Computed values

formula  symmetry  system  method  remark  result  observed
ZrNb₂N₃  P3̄m1, No. 164  -  rev-vdW-DF2  -  volume 11 Å³ per atom  -
Mg3CdZn4O8  Pm  +2.4% biaxial strain in the (001) plane  DFT-PBE  -  volume 13 Å³ per atom  -
NbWSSe3  P3m1  +1% biaxial strain in the (0001) plane  GFN1-xTB (tight binding)  doubtful: it relaxed to a cell whose proportions differ from the given one's by over 8%  density of states within about 0.2 eV of the Fermi energy 0.810 states/eV per atom; elastic strain energy 1.965 meV/atom; mean in-plane stress σ∥ (positive = tensile) 1.596 GPa  -
ScInTe₃  P3m1, No. 156  -  PBE+D3(BJ)  doubtful: the gap is so narrow that the bands may be inverted  hole conductivity effective mass (directional harmonic mean) 0.599 m_0  -
MgZnO₂  Pm, No. 6  -  DFT-PBE  -  volume 12 Å³ per atom  -
Na₃Tl₂CoO₄  Pmn2₁, No. 31  -  PBE+U  -  ΔEf -1.3 eV/atom  -
NbSe₂F  Amm2, No. 38  at 2 gigapascals  DFT-PBEsol  -  volume 25 Å³ per atom  -
SnSi₄C₅  P3m1, No. 156  +1% [0001] uniaxial strain  DFT-PBE  -  volume 12 Å³ per atom  -
orthorhombic tridymite (silicon(IV) oxide)  C222₁, No. 20  -0.5% [100] uniaxial strain  PBE0@PBE  -  calculated smallest direct gap 8.137 eV  unstrained SiO2 (P42/mnm): optical gap = 8.75 eV (single crystal, 290 K, optical absorption threshold)
Ta₂ZrN₃  P6̄, No. 174  -  PET-OMat-S (machine-learned potential)  -  ΔEf -1.3 eV/atom  -
Mg₂PBr  R3m, No. 160  -  DFT (LDA)  -  bulk modulus K 33 GPa  -
CSi₂O₆  C2, No. 5  -  HSE03  -  calculated VBM–CBM gap 8.1 eV  -
orthorhombic perovskite barium metatitanate  -  [010] axis strained by +3%, remaining dimensions unchanged  DFT-PBEsol  -  electron effective mass 0.80 m_0  unstrained BaTiO3 (P4mm): electron mass = 6.5 m_e
BaCoSO  Cmcm, No. 63  FM spin arrangement  DFT-PBEsol  doubtful  spin polarization near EF -51.06 %  -
NbTi₂C₂Si  P6̄m2, No. 187  -  PET-OMat-S (machine-learned potential)  -  volume 12 Å³ per atom  -
CdHgTe₂  P4̄m2, No. 115  -  DFT-PBE  -  lattice constant a 4.700 Å; unit cell dimension c 6.625 Å; mass density 6.447 g/cm3; average nearest-neighbor distance 2.872 Å  -
In₃Bi  Fm3̄m, No. 225  -  PET-OMat-S (machine-learned potential)  -  elastic tensor component C11 17.52 GPa; elastic tensor component C12 32.06 GPa; elastic tensor component C44 -3.51 GPa  -
YSiGeNbSe₈  I4̄m2, No. 119  -  RPBE  doubtful: it includes the strain energy of another functional's geometry  ΔEf -0.5 eV/atom  -
ZrCuSiAs  P4/nmm  +1% biaxial strain in the (001) plane  PET-OMAD-S (machine-learned potential)  -  elastic strain energy 2.243 meV/atom; mean in-plane stress σ∥ (positive = tensile) 2.279 GPa  -
BaSrHf₂O₆  P4/mmm, No. 123  +2% [110] uniaxial strain  RPBE  doubtful  hole conductivity effective mass (directional harmonic mean) 1.334 m_0  -
Tl₂PbSnF₆  P4/mmm, No. 123  -  SevenNet-0 (machine-learned potential)  -  ΔEf -2.0 eV/atom  -
Hf₂Ti₃N₅  C2/m, No. 12  biaxially strained by -0.8% in the (001) plane  DFT-PBEsol  -  lattice constant a 10.07 Å; length of lattice vector b 3.048 Å; unit cell dimension c 7.539 Å; mass density 9.392 g/cm3; average nearest-neighbor distance 2.122 Å; smallest first-neighbour distance of titanium 2.098 Å  -
Ba2MnMoO6  Fm-3m  +4.5% biaxial strain in the (001) plane, other dimensions held  RPBE  -  magnetic moment per atom 0.5 Bohr magnetons per atom  -
Au₂SnTe₃  Imm2, No. 44  -  PET-MAD-S 1.6 (machine-learned potential)  without LO-TO splitting  top zone-centre optical mode 171 cm⁻¹  -